Calculated properties

1. Cu2MnO4 (space group Imma): PBE+U atomic volume 13 Å³ per atom
2. TiSe$_{2}$, nanosheet: DFT-PBEsol unit-cell parameter a 3.461 Å, mean nearest-neighbor separation 2.534 Å, geometric thickness (center to center of the outermost atoms) 3.116 Å, min. Ti–1NN distance 2.534 Å, largest Ti–ligand distance in the first coordination shell 2.534 Å
3. RhCo (space group R-3m), -3% biaxial strain in the (0001) plane: DFT-PBE (0001) out-of-plane strain 1.574 %
4. ReSeTe, nanosheet: SevenNet-l3i5 (machine-learned potential) minimum optical phonon frequency ω$_{min}$ at the Γ point (imaginary modes negative) 75.13 cm^-1
5. Ti$_{2}$SeTe$_{3}$ (space group P3m1): PBE+D3(BJ) incompressibility 38 GPa
6. CaMnFeP$_{2}$ (space group I-4m2): WC atomic volume 14 Å³ per atom
7. ScN (space group P6$_{3}$/mmc), -0.75% biaxial strain in the (0001) plane: optB88-vdW orientationally averaged effective hole mass (harmonic average) 0.343 mₑ, strain energy per atom 1.670 meV per atom, half-trace of the in-plane stress tensor (compression negative) -2.698 GPa
8. rock-salt HfN (space group Fm-3m): DFT-PBE near-Fermi-level density of states (DOS, window half-width ≈ 0.4 eV) 0.301 states/eV per atom, Γ-point frequency of the computational cell's topmost phonon branch 491.8 cm^-1
9. HfTiS$_{2}$Se$_{2}$, nanosheet, +1.5% uniaxial strain along a shortest lattice vector: DFT-PBE (remark: doubtful) ionization potential 5.7 eV
10. Ga$_{4}$Se$_{3}$S (space group P3m1): PBE+D3(BJ) unit-cell parameter a 3.737 Å, unit-cell edge length c 15.73 Å, mass density 4.780 g/cm3, mean nearest-neighbor separation 2.444 Å, min. Ga–1NN distance 2.394 Å, largest Ga–ligand distance in the first coordination shell 2.472 Å
11. P$_{2}$Se$_{5}$ (space group Fdd2): DFT-PBEsol formation enthalpy 0.1 eV per atom
12. CdTiCl6, sheet, +2.4% biaxial strain in its plane: DFT-PBEsol ionization potential 7.8 eV
13. ZnO (space group F-43m), +2% biaxial strain in the (111) plane: PBEsol+D3(BJ) atomic volume 12 Å³ per atom; vs experiment: unstrained ZnO (P63mc): volume 11.90 Å³/atom (293 K, diffraction)
14. Zn$_{2}$Ge$_{3}$Pb$_{3}$O$_{8}$ (space group P4mm): r²SCAN+rVV10 (remark: doubtful: it includes the strain energy of another functional's geometry) formation enthalpy -1.2 eV per atom
15. MgTe (space group F-43m): CHGNet 0.3.0 (machine-learned potential) Voigt–Reuss–Hill shear modulus 5.44 GPa, Young's modulus E in the Hill approximation 15.82 GPa, elastic modulus C$_{11}$ 62.40 GPa, elastic modulus C$_{12}$ 54.75 GPa, elastic modulus C$_{44}$ 6.89 GPa, polycrystalline Poisson's ratio ν (Hill average) 0.454
16. MnFe$_{3}$N (space group P4/mmm): DFT-PBE net magnetic moment μ 1.7 Bohr magnetons per atom
17. orthorhombic BaTiO$_{3}$: DFT-PBEsol atomic volume 13 Å³ per atom; vs experiment: volume 12.87 Å³/atom (diffraction)
18. ScInN$_{2}$ (space group R-3m), +1% biaxial strain in the (10-10) plane: DFT-PBE minimum optical phonon frequency ω$_{min}$ at the Γ point (imaginary modes negative) 113.9 cm^-1
19. LuTl$_{3}$ (space group Pm-3m), on the lattice of LaTl3: DFT-PBE Fermi-surface average of v$_{F}$ 6.221 10⁵ m/s, unscreened plasma energy averaged over polarisation directions 6.526 eV, (ρλ)_avg over directions 10.12 10⁻¹⁶ Ω m²
20. Fe3Co2Pt (space group Cmmm): MACE-MPA-0 (machine-learned potential) (remark: doubtful: it relaxed to a cell whose proportions differ from the given one's by over 8%) formation enthalpy -0.1 eV per atom
21. Al$_{8}$As$_{7}$P (space group Pmm2): MS2 (remark: doubtful) CBM effective mass 0.31 mₑ
22. NbW$_{3}$Si$_{8}$ (space group Cmmm): DFT-PBE (remark: doubtful: it includes the strain energy of another functional's geometry) formation enthalpy -0.4 eV per atom
23. HfVN$_{2}$ (space group P-6m2): DFT-PBE (remark: doubtful) Fermi-surface average of v$_{F}$ 3.283 10⁵ m/s
24. CdCl2-type NiCl$_{2}$, -3% biaxial strain in the (0001) plane: MACE-MPA-0+D3(BJ) (machine-learned potential) strain energy per atom 17.41 meV per atom, half-trace of the in-plane stress tensor (compression negative) -4.764 GPa
25. MgAl$_{2}$PbO$_{6}$ (space group P4/mmm), at 1.5 GPa: DFT-PBE near-Fermi-level density of states (DOS, window half-width ≈ 0.2 eV) 0.628 states/eV per atom
26. Cd$_{5}$HgTe$_{6}$ (space group P3m1): MACE-MPA-0 (machine-learned potential) Voigt–Reuss–Hill shear modulus 11.90 GPa, Young's modulus E in the Hill approximation 31.89 GPa, elastic modulus C$_{11}$ 50.82 GPa, elastic modulus C$_{12}$ 28.93 GPa, elastic modulus C$_{13}$ 20.17 GPa, elastic modulus C$_{33}$ 58.50 GPa
27. CoLaScO4 (space group I4mm): DFT-PBEsol (remark: doubtful) spin polarization near the Fermi level 29.32 %
28. α-B$_{2}$O$_{3}$: DFT-PBEsol atomic volume 9 Å³ per atom; vs experiment: volume 9.05 Å³/atom (diffraction)
29. cubic RbMnF$_{3}$, on the lattice of RbVF3: DFT-PBEsol net magnetic moment μ 0.0 Bohr magnetons per atom
30. SiGe (space group P2$_{1}$/m), -1% biaxial strain in the (001) plane: DFT (r2SCAN) CBM effective mass 0.27 mₑ
31. O2-LiCoO2 (space group P6_3mc, hexagonal), biaxial ε∥ = -0.75%, (0001) plane: hybrid DFT (HSE06) computed bandgap energy 4.3 eV
32. Ag$_{2}$CuIn (space group P3m1), +6.75% shear strain between [11-20] and [0001]: r²SCAN+rVV10 near-Fermi-level density of states (DOS, window half-width ≈ 0.2 eV) 0.264 states/eV per atom, Fermi-surface average of v$_{F}$ 10.54 10⁵ m/s